At the LDA level, the (11-20) surface of AgCuZn<sub>3</sub> (P3m1, #156) (6.4 Å film) shows an electron work function of 4.31 eV.
At the PBEsol level, the (010) surface of PtPdGe<sub>2</sub> (Pmc2<sub>1</sub>, #26) (18.4 Å film) shows an electron work function of 4.77 eV.
At the PW91 level, the (110) surface of FeCoPd<sub>2</sub> (Pmmm, #47) (8.8 Å film) shows an electron work function of 4.70 eV.
At the PBEsol level, the (0001) surface of hcp Co (P63/mmc) (17.8 Å film) shows an electron work function of 5.11 eV. Experiment gives it a work function of 5.1 eV (hcp, (0001) face, 300 K, photoemission).
At the LDA level, the (11-20) surface of IrCuAl3 (P3m1) (8.4 Å film) shows an electron work function of 4.86 eV.
At the PBEsol level, the (100) surface of GaBi (gallium bismuthide) (P4/nmm, #129) (4.7 Å film) shows an electron work function of 3.97 eV.
At the AM05 level, the (001) surface of rock-salt TiN (Fm-3m) (12.6 Å film) shows an electron work function of 2.75 eV. When TiN (Fm-3m) is measured, the work function is 4.7 eV.
At the PBE level, a (100)-oriented film of VO<sub>2</sub> (vanadium dioxide) (about 9 Å thick) shows an electron work function of 5.84 eV.